First-principles data

ordered In0.5Ga0.5Sb (P3m1, #156) | PBE0 (remark: doubtful: the step to a band edge, which was taken from another method's bands, may not hold here) | calculated band gap: 0.20 eV; vs experimental value: In0.5Ga0.5Sb (alloy, F-43m): band gap 0.43 eV
InAlO3 (R3c), +1.5% uniaxial strain along [1-100] | HSE06@PBE | calculated band gap: 3.96 eV
ordered Ta0.5Nb0.5O2, 2D slab | PBEsol | work function: 6.92 eV
Ta2W2S5Te3 (Cm) | r2SCAN+D3(BJ)-ATM | calculated band gap: 0.00 eV
Al4SSe2Te, 2D slab, uniaxially strained in-plane by +1%, normal to a shortest lattice vector | PBEsol+D3 (remark: doubtful) | mean electron mass: 0.48 m_e
Hf3O8Si (Cmmm, #65), chemically ordered, Pmmm | SevenNet-0 (machine-learned potential) | energy of formation: -3.25 eV/atom
Sr2ZrRuO6 (C2/m), -2.4% uniaxial strain along [001], other dimensions held | SevenNet-0 (machine-learned potential) | energy relative to the unstrained cell: 6.538 meV/atom | uniaxial stress, positive in tension: -6.589 GPa
rutile-type iridium(IV) oxide | WC | density of states within about 0.2 eV of the Fermi level: 0.488 states/eV per atom
Co3Ni3S3Sn4Te (Cm, #8) | PET-OMAD-S (machine-learned potential) | volume: 16.0 Å³/atom
AgCo (P-6m2, #187), uniaxial strain ∥ [11-20]: -3.6% | PBEsol | net moment: 0.84 μB/atom
CuAu-I ordered In0.5Ga0.5As (P-4m2, #115), (001) biaxial strain, ε = -1.5% | HSE06 | calculated band gap: 0.45 eV; vs experimental value: In0.5Ga0.5As (alloy): band gap 0.8 eV (polycrystal, 100 K, direct, n = 5e16 to 2.5e18 cm-3, photoconductivity)
FHg2I (I4mm, #107) | PBEsol | volume: 29.0 Å³/atom
TiSeTe, sheet | PBEsol | density of states within about 0.2 eV of the Fermi level: 0.437 states/eV per atom
GeO3Ti (R-3, #148) | MACE-MPA-0 (machine-learned potential) | volume: 14.7 Å³/atom
LiRbSe (F-43m, #216) | PBE | mean electron mass: 0.31 m_e
Zr5Al2C3 (R-3m) | SevenNet-l3i5 (machine-learned potential) | bulk modulus: 129 GPa
La2O7TiZr (Cmc2_1, #36) | MACE-MPA-0 (machine-learned potential) (remark: without LO-TO splitting) | top optical phonon: 851 cm-1
rhombohedral AlBiO3 (R3c, #161), at 2.5 GPa | PBE | volume: 11.3 Å³/atom
Ta3CN2 (Pmm2), -1.6% uniaxial strain along [100] | PBEsol | longest distance from N to its first shell of neighbours: 2.167 Å | mean transverse strain: 0.337 %
wurtzite gallium monophosphide | GFN1-xTB (tight binding) (remark: without LO-TO splitting) | top optical phonon: 314 cm-1; vs experimental value: GaP (F-43m): highest zone-centre phonon 364.8 cm⁻¹ (far-infrared ellipsometry)
Sc3Al2N5 (C2/m), -1.5% biaxial strain in the (100) plane | PBEsol (remark: doubtful: the gap is so narrow that the bands may be inverted) | hole mass (harmonic mean over directions): 0.409 m_e
Ag3As2Ca3P (P-6, #174), (0001) biaxial strain, ε = -2.4% | PBEsol | volume: 19.5 Å³/atom
PtSi2Ti (Pm, #6), uniaxial strain ∥ [100]: +3% | PBEsol | longest distance from Ti to its first shell of neighbours: 3.107 Å | mean transverse strain: -1.316 %
rock-salt cadmium(II) telluride | optB86b-vdW (remark: doubtful: it includes the strain energy of another functional's geometry) | energy of formation: -0.26 eV/atom; vs experimental value: CdTe (F-43m): formation enthalpy -100.4 kJ/mol (experimental value from handbooks)
HfO6Sr2Zr (I4/m, #87), (001) biaxial strain, ε = -1% | LDA (remark: doubtful) | hole mass (harmonic mean over directions): 2.442 m_e
Bi4IO4P (C2/m, #12) | SevenNet-0 (machine-learned potential) (remark: without LO-TO splitting) | top optical phonon: 417 cm-1
Ca3PBi (Pm-3m) | PBEsol | volume: 30.8 Å³/atom
CdCu2S2SnTe2 (Fmm2, #42), (001) biaxial strain, ε = +2% | SevenNet-l3i5 (machine-learned potential) | volume: 26.3 Å³/atom
MoGeSi (I4mm), +0.75% uniaxial strain along [001] | MACE-MPA-0 (machine-learned potential) | volume: 14.6 Å³/atom
B4 magnesium monoxide | PBE | lowest optical phonon at the zone centre (negative if imaginary): 187.1 cm⁻¹ | mean electronic relative permittivity: 2.982 | long-wavelength refractive index (mean over directions): 1.727 | birefringence (extraordinary less ordinary index): 0.029; vs experimental value: MgO (Fm-3m): electronic permittivity 2.95 (table mostly at 300 K); MgO (periclase, Fm-3m): refractive index 1.74 (visible light)
ordered ZnSe0.5S0.5 (P-4m2, #115), (001) biaxial strain, ε = +1% | GW (G0W0@PBE) | calculated band gap: 2.63 eV
NbSi6W2 (C222, #21) | PBE | energy of formation: -0.37 eV/atom